trigonal WReS3Se (space group P3m1, no. 156); PET-OMat-S (machine-learned potential) (remark: doubtful: it includes the strain energy of another functional's geometry); formation energy: -0.5 eV/atom
cubic Sr2ZnMoO6, uniaxial strain ε = -2% along [001]; DFT-PBE; energy relative to the unstrained cell: 2.534 meV/atom; uniaxial stress, positive in tension: -3.061 GPa
TlGaBi2 (space group P4/mmm), -0.8% uniaxial strain along [100]; DFT-PBE (remark: doubtful); mean Fermi velocity: 6.073 10⁵ m/s
Sc2TiNbAg4 (space group Pmm2); PET-OMat-S (machine-learned potential); lowest optical phonon at the zone centre (negative if imaginary): 51.61 cm⁻¹
orthorhombic InGaNAs (space group Pmm2, no. 25); PBE+D3(BJ); volume: 19 Å³/atom
cubic Ca2HgSb (space group Fm-3m, no. 225); DFT (LDA); density of states within about 0.2 eV of the Fermi level: 0.699 states/eV per atom; mean Fermi velocity: 5.761 10⁵ m/s; shear modulus (Hill average): 16.83 GPa; Young's modulus (Hill average): 45.55 GPa; elastic constant C11: 60.37 GPa; elastic constant C12: 47.30 GPa
triclinic AgBiNb4O12 (space group P-1, no. 2); SevenNet-0 (machine-learned potential); bulk modulus: 44 GPa
tetragonal Mg2PbPBr3 (space group P4/mmm, no. 123); PET-OMAD-S (machine-learned potential); volume: 26 Å³/atom
monoclinic Sn4Ge3Si5 (space group Cm, no. 8), +2% biaxial (010) strain at constant perpendicular cell length; revPBE; density of states within about 0.4 eV of the Fermi level: 0.073 states/eV per atom; energy relative to the unstrained cell: 8.246 meV/atom; mean in-plane stress, positive in tension: 2.111 GPa
rhombohedral CaCo2SnO6 (space group R32, no. 155); DFT-PBEsol; volume: 10 Å³/atom
monoclinic NbTi3O8 (space group C2/m, no. 12), under biaxial strain of -0.75% in the (001) plane; PET-OMat-S (machine-learned potential); energy relative to the unstrained cell: 1.133 meV/atom; mean in-plane stress, positive in tension: -2.223 GPa
rhombohedral Pb2SSe (space group R-3m, no. 166); DFT-PBEsol; theoretical band gap: 0.4 eV; vs measured: PbS0.5Se0.5 (alloy, Fm-3m): band gap 0.33 eV (300 K)